Computed values

Q: What does GAM give for triclinic CsKSb2SSe3 (P1)?
A: The bulk modulus is 9 GPa.

Task: estimate the MACE-MPA-0 (machine-learned potential) result for Zr4CO (P2/m).
Answer: bulk modulus 142 GPa

Q: What does SevenNet-0 (machine-learned potential) give for orthorhombic CrRh2 (Cmcm) (remark: doubtful: it relaxed to a cell whose proportions differ from the given one's by over 8%)?
A: The bulk modulus is 234 GPa.

Q: What does r²SCAN give for ScBiO4 (Cmmm)?
A: The bulk modulus is 165 GPa.

Task: estimate the HSE result for monoclinic Ba2La2O2Se2S (C2/m).
Answer: bulk modulus 45 GPa

Q: What does PET-MAD-S 1.6 (machine-learned potential) give for β-tin nitride (P6_3/m)?
A: The bulk modulus is 117 GPa.
In experiments on Sn3N4 (Fd-3m), the bulk modulus is 158 GPa (powder, high-pressure X-ray diffraction in argon).

Q: What does HSE give for PdNi2AgCu2 (Cmmm) (remark: doubtful)?
A: The bulk modulus is 89 GPa.

Q: What does HSE give for ZrHfPt (P4/nmm)?
A: The bulk modulus is 153 GPa.